According to r2SCAN, CrMnS₂ in Pmmn has a total magnetic moment per atom of 0.00 μB/atom. At the PBEsol level, Y₂SiI in R-3m shows a square-wire resistivity ρ (w = 8 nm, T = 300 K) of 40.3 micro-ohm cm. At the r2SCAN level, CoKCs₂H₆ in Fm-3m shows a highest zone-centre vibrational wavenumber excluding the longitudinal-optical (LO) shift of 1704 cm^-1, a wavenumber of the most intense infrared absorption band of 1419 cm^-1, a strength of the most intense infrared absorption line normalised to the summed strength of all lines of 93 %, an integrated molar absorption coefficient of the strongest IR line of 9592 km/mol per formula unit and a total integrated infrared absorption intensity per unit volume of 63.81 km/mol per Å³. At the r²SCAN+rVV10 level, Ir₃ThB₂ in P6/mmm shows a total magnetic moment per atom of 0.03 μB/atom. At the HSE06 level, Sn₂MgSrO₆ in C2/m shows a total magnetic moment per atom of 0.00 μB/atom. According to r2SCAN, PbNa₅K₃O₆ in Pnma has a volume of 16.9 Å^3/atom. According to HSE06, cubic CsPbF3 in Pm-3m has a calculated min. direct gap of 3.87 eV. According to r²SCAN, from the optical spectrum, Ni₂CaGe₂ in I4/mmm has a plasma frequency ω_p of the free electrons of 5.34 eV. According to r2SCAN, FrUTaO6 in Imma (no spin) has a bulk elastic modulus of 99 GPa. According to r2SCAN, CuHfGe₂ in P4/nmm has a crystallographic density D_x of 9.96 g/cm^3, an E_compound − E_competing phases of -3 meV per atom, a cohesive energy E_c of 4.92 eV/atom and a N(E_F) of 0.36 per eV per atom. According to HSE06, on the structure from r²SCAN, of the electrons alone, at long wavelengths, α-AlCaF₅ in C2/c has a refractive index from the HSE06 hybrid functional of 1.383 and a birefringence Δn calculated with HSE06 of 0.005. At the r²SCAN+rVV10 level, AgNO3 in Pbca shows a crystallographic density D_x of 4.69 g/cm^3, an E_compound − E_competing phases of 10 meV per atom and a cohesive energy E_c of 3.63 eV/atom. In the lab, AgNO3 (Pbca) shows a density of 4.35 g/cm³ (orthorhombic). At the r2SCAN level, MgNb2S4 in Pm shows a formation energy per atom of -1.44 eV/atom. At the optB86b-vdW level, WZnO₂Cl₄ in Cm shows a total magnetic moment per atom of 0.00 μB/atom. According to r²SCAN+rVV10, Cu₂RbCsSe₂ in P2₁/m has a crystallographic density D_x of 4.16 g/cm^3, an E_compound − E_competing phases of 1 meV per atom and a cohesive energy E_c of 3.36 eV/atom. According to r2SCAN, NbPbS₂ in P6₃/mmc has a crystallographic density D_x of 7.21 g/cm^3, an E_compound − E_competing phases of 67 meV per atom, a cohesive energy E_c of 4.77 eV/atom and a N(E_F) of 0.23 per eV per atom. According to r²SCAN+rVV10, MgLaAsI₂ in P3m1 has a maximum eigenvalue of the hole effective-mass tensor of 2.46 m0, a vertical energy spacing from the valence band edge to the next band below of 0.23 eV, a minimum interband spacing to the next-higher band over near-edge electron states of 0.99 eV, a closest approach in energy of the top valence band to the next lower band around the VBM of 0.10 eV, an energy separation between the CBM and the opposite-spin conduction band edge of 0.00 eV and an absolute VBM offset between spin channels of 0.00 eV. At the r²SCAN+rVV10 level, In₄LuP₅S₂₀ in C2 shows a total magnetic moment per atom of 0.00 μB/atom. According to PBEsol, harmonic, MoZrGe in Pnma (element: Ge) has a PBEsol rms displacement of Ge along one axis at 298 K of 0.061 Å. According to optB86b-vdW, TlIn3Br4 in Pmm2 has a volume of 32.2 Å^3/atom. According to HSE06, CuAu-ordered GaCuS₂ has a total magnetic moment per atom of 0.00 μB/atom. According to HSE06, BaGe in Cmcm has a calculated E_gap of 0.00 eV. At the r2SCAN level, Al₂NiMg in Cmcm shows a solar-weighted absorptance of a planar surface of 34 %, a plasmonic quality factor −ε_1/ε_2 at 532 nm of 0.00, a reflectivity at 532 nm of 51 %, a daylight transmittance at a film thickness of 10 nm of 24 % and a difference in %R between polarizations (λ = 532 nm) of 8 points. At the r2SCAN level, BiB₃O₆ in C2/c (no spin) shows a volume of 10.3 Å^3/atom. In experiments on BiB3O6 (C2), the volume is 11.13 Å³/atom (diffraction). According to r²SCAN+rVV10, from the optical spectrum, ZrCa₃N₄ in I4/mmm has a plasma frequency ω_p of the free electrons of 2.64 eV. According to r2SCAN, Al₂NiMn in P4/mmm has a formation energy per atom of -0.49 eV/atom. At the HSE06 level, SnHgCu₂S₄ in I-42m shows a formation energy per atom of -0.41 eV/atom. According to r2SCAN, PtZn₄O₅ in P4₂/mmc has a volume of 12.0 Å^3/atom. At the r2SCAN level, SnMgO₃ in R3m shows a volume of 11.7 Å^3/atom. At the r²SCAN+rVV10 level, OsReTiSb in P4/nmm shows a formation energy per atom of -0.14 eV/atom. According to r2SCAN, ZnBe₂Ni in Fm-3m has a r2SCAN electron-phonon resistivity at room temperature in the lowest-resistivity direction of 6.47 micro-ohm cm, a ratio of the largest to the smallest principal resistivity calculated with r2SCAN of 1, a r2SCAN electron-phonon resistivity at 77 K in the Ziman approximation of 0.78 micro-ohm cm, a phonon-limited TCR at room temperature of 0.41 % per K, an electron transport lifetime τ_tr at room temperature (Drude model, r2SCAN) of 10.8 fs and a ħω_p (r²SCAN) of 8.38 eV. At the r2SCAN level, NiLiSb in F-43m shows a volume of 16.8 Å^3/atom.